DFT results

We ran hybrid DFT (HSE06) on wolframite-type GaTaO₄ [P2/c] (ε_biax = -1.2% in the (001) plane) and found that its atomic volume is 10.4 Å3/atom. When Sr₃Al₂Se₆ [I4/mmm] is calculated with DFT (r2SCAN), the atomic volume is 27.0 Å3/atom. We ran MACE-MPA-0 (machine-learned potential) on Ag2ZnSiS4 [I-42m] and found that its atomic volume is 21.5 Å3/atom. In the lab, MoP (P-6m2) shows a volume of 14.35 Å³/atom (diffraction). When MoP [Cmcm] is calculated with PET-MAD-S 1.6 (machine-learned potential), the atomic volume is 13.8 Å3/atom.